Calculated properties

crystal; space group; experiment; method; cell volume per atom [Å³ per atom]
Na2CaCdSb2; Pmc21; -; r²SCAN+rVV10; 27
La₄MgMo₂O₁₂; P1̄; -; r²SCAN+U; 14
LiCaSbCl₆; P3̄1c; -; r²SCAN+rVV10; 25
BaSrBiInO₆; F4̄3m; -; r²SCAN; 15
Ba₈AgGe₂; C2/m; -; r²SCAN; 44
CrVO₄ (chromium(III) vanadate); Imma; CrVO4 (Cmcm): volume = 11.38 Å³/atom (diffraction); r²SCAN+U; 10
La₂AgCuO₂Te₂; P4̄m2; -; r²SCAN; 22
VFePd4; P4/mmm; -; r²SCAN; 14
LuAgSe₂; P3̄m1; -; r²SCAN; 23
LaBiSb; Cmce; -; r²SCAN+rVV10; 32
AgBi(SeO₄)₂; I4̄; -; r²SCAN; 13
C₄H₁₄Cl₂N₂OV; C2/c; volume = 10.23 Å³/atom (180 K, diffraction); r²SCAN+rVV10; 10
Er₂Ni₂Sn; P4/mbm; -; r²SCAN; 19
Cr₅MnRh₆; Cmmm; -; r²SCAN; 14
KSeH; P2₁/m; -; r²SCAN+rVV10; 25
Ce₂Sm₂C₂I₂Br₃; C2/m; -; r²SCAN+rVV10; 28
Ba₂NiIrO₆; Fm3̄m; -; r²SCAN+U; 13
CsRb₂MnO₄; I4̄2m; -; r²SCAN+U; 22
Ca₂NbIr₄Ge₃; P4̄m2; -; r²SCAN; 18
Ti₂Ni₂Pt; P4/mbm; -; r²SCAN; 13
Sr2Pd5Ga5; Pmmm; -; r²SCAN; 19
Ca4Al6WO16; I-43m; volume = 14.85 Å³/atom (diffraction); r²SCAN; 15
Ta₅GeB₂; I4/mcm; -; r²SCAN; 14
Sr₂PdPt₄Sn₃; P4̄m2; -; r²SCAN; 22
Pd₂In; Pnma; -; r²SCAN; 17
FeTe3O7Br; P21/c; -; r²SCAN+U; 18
Y₆NiGe₂; P6̄2m; -; r²SCAN; 25
SrIn2Sn; P4/mmm; -; r²SCAN; 28
SmDy₂YN₄; P2/m; -; r²SCAN; 15
Pt₂AgB; R3̄m; -; r²SCAN; 14
SrPdGeN; P4/nmm; -; r²SCAN; 18
Ba2LaIrO6; C2/m; -; r²SCAN; 16